Calculated properties

LDA predicts that the (1 0 1) surface plane of SrFe2As2 (strontium iron arsenide) (I4/mmm, #139) (3.8 Å slab) has a VBM depth below vacuum of 4.55 eV.

HSE06@PBE gives the (1 0 0) surface plane of alpha-CdSO4 (Pmn2_1, #31) (9.8 Å slab) a VBM depth below vacuum of 9.01 eV.

PBEsol predicts that the (001) surface of Ru3Rh (Cmcm) (8.6 Å film) has a work function φ of 5.20 eV.

PBE gives the (11-20) surface plane of HfWC (hafnium tungsten carbide) (P3m1, #156) (7.8 Å slab) a work function φ of 3.49 eV.

PBEsol predicts that Ru3RhAl4 (Im-3m) has a DOS within ~0.4 eV of E_F of 0.653 states/eV per atom.

PW91 gives Al3GaB2P6 (Pm) an effective mass of electrons of 0.40 m_e.

PBE predicts that MgZnSiO4 (Imma) has an E_f of -2.34 eV atom⁻¹.

PBEsol predicts that a neutral vacant P site in In2NP (R3m, #160) (28-atom host supercell) has an average outward relaxation of the first-neighbor shell around the defect of -0.194 Å and a max. displacement of host atoms of 0.404 Å.

PBE0@PBE predicts that an atomically thin sheet of Bi5SbTe9 (Cm, #8) (1L) has a CBM depth below vacuum of 3.98 eV.

PBE predicts that the (0 0 1) surface plane of β-tin Si (22.4 Å slab) has a work function φ of 4.38 eV. Experimentally, Si (Fd-3m) has a work function of 4.8 eV (single crystal, (001) face, clean 2x1 reconstructed surface, doping below 1e18 cm-3, photoemission yield spectroscopy).

r²SCAN+rVV10 predicts that a neutral vacant Si site (site 1 of 2) in ordered Hf0.5Zr0.5SiO4 (I-4m2, #119) (36-atom host supercell) has a net μ_spin per cell of 4 μB and a largest single-site spin moment (m_max) of 0.760 μB.

MS2 gives a neutral Cu interstitial defect in Ga2AlAs3 (gallium aluminum arsenide) (I-4m2, #119) (biaxially strained by +1% in the (001) plane, cell of 30 atoms) a theoretical largest E_g near the Fermi energy of 0.706 eV and a theoretical E_LUMO − E_HOMO of 0.000 eV.

vdW-DF-C09 gives a neutral vacant N site (next to 3 Nb and 3 V) in Nb2VN3 (niobium vanadium nitride) (P-6m2, #187) (24-atom host supercell) a DOS within ~0.4 eV of E_F of 0.401 states/eV per atom, a spin polarization near the Fermi level of 5.10 %, a net μ_spin per cell of 0.477 μB and a largest single-site spin moment (m_max) of 0.137 μB.

PBEsol gives Mn3CoPt2Ni2 intermetallic (C2/m, #12) (remark: doubtful) a DOS within ~0.4 eV of E_F of 1.107 states/eV per atom and an E_mix (ref. Co2PtNi and Mn2PtNi, both Cmmm) of -4.070 meV atom⁻¹.

optB86b-vdW predicts that GeSi2N4 (Pm, #6) (remark: doubtful: it includes the strain energy of another functional's geometry) has an E_f of -0.87 eV atom⁻¹.

PBEsol gives a neutral Zn-on-Ge antisite in ZnGeN2 (P3m1, #156) (36-atom host supercell) an average outward relaxation of the first-neighbor shell around the defect of 0.123 Å and a max. displacement of host atoms of 0.125 Å.

MACE-MPA-0+D3(BJ) (machine-learned potential) gives a neutral vacant Hf site in HfSnPtSe6 (hafnium tin platinum selenide) (P3m1, #156) (vs. pure elements, 36 atoms/cell) a defect formation energy of 6.33 eV.

SevenNet-l3i5 (machine-learned potential) gives ordered Ta0.5Nb0.5N (P-6m2, #187) a Hill shear modulus of 190.5 GPa, a modulus of elasticity (Hill average) of 480.4 GPa, a c11 of 554.8 GPa, a c12 of 244.4 GPa, a c13 of 151.7 GPa and a c33 of 830.1 GPa.

PBEsol gives InAlCTe (R3m) a K_0 of 61 GPa.

HSE06 gives a substitutional N impurity at the O site (site 2 of 3) in WO3 (tungsten oxide) (P2_1/c, #14) (8.33% N doping) (remark: doubtful) a theoretical largest E_g near the Fermi energy of 0.673 eV. Experimentally, undoped WO3 (monoclinic, P21/c) has a band gap of 2.8 eV.

LDA gives a neutral Se vacancy in TiMoS2Se2 (P-6m2) (24-atom cell) (remark: doubtful) a DOS within ~0.4 eV of E_F of 0.424 states/eV per atom.

PBE predicts that the (0001) surface plane of TaGeSi (P3_212, #153) (4.4 Å slab) has a surface energy of 1.81 J/m^2.

PBE gives CdMnTe2 (cadmium manganese telluride) (P3m1, #156) (remark: not the ground state) a hole effective mass m_h* harmonically averaged over directions of 0.253 m_e and a largest single-site spin moment (m_max) of 4.667 μB.

LDA predicts that the (1 0 0) surface plane of beta-NiAs2 (7.0 Å slab) has a work function φ of 5.06 eV.

MACE-MPA-0 (machine-learned potential) predicts that Mo2RuIrO8 (molybdenum ruthenium iridium oxide) (P2/m, #10) (remark: doubtful: it relaxed to a cell whose proportions differ from the given one's by over 8%) has a speed of sound (shear waves, polycrystal) of 3.096 km s⁻¹ and a Debye characteristic temperature from elastic data of 458.4 K.

PBE gives TaSiC2 (R3m) (remark: doubtful: it includes the strain energy of another functional's geometry) an E_f of 0.06 eV atom⁻¹.

PBE predicts that a sheet of orthorhombic GeS (Pnma) (2 layers) has a theoretical E_g of 1.49 eV. When GeS (Pnma) is measured, the band gap is 1.6 eV (nanostructure, 60 layers, absorption edge).

PBE predicts that ordered Cd0.5Zn0.125Hg0.375Se (Cm, #8) has an E_f of -0.47 eV atom⁻¹.

PBEsol gives B substituting for C in a sheet of C (1 in 32) (remark: doubtful: the moment doesn't fit the electron count, so bands are partly filled on this k-mesh) a net μ_spin per cell of 0.556 μB and a largest single-site spin moment (m_max) of 0.038 μB.

PBE+D3(BJ) predicts that an atomically thin sheet of VHfTaSe6 (vanadium hafnium tantalum selenide) (R3, #146) (1L) has a ⟨d_NN⟩ of 2.569 Å, a distance between the outermost atomic planes of 3.211 Å and a cell length a of 6.120 Å.

vdW-DF predicts that a (111) film of Co (about 10 Å thick, with Pd for the outermost Co) has a work function φ of 5.00 eV.

SevenNet-0 (machine-learned potential) predicts that a neutral vacant Ta site in TaIrCo2 intermetallic (P4/mmm, #123) (vs. pure elements, 32 atoms/cell) has a defect formation energy of 3.05 eV.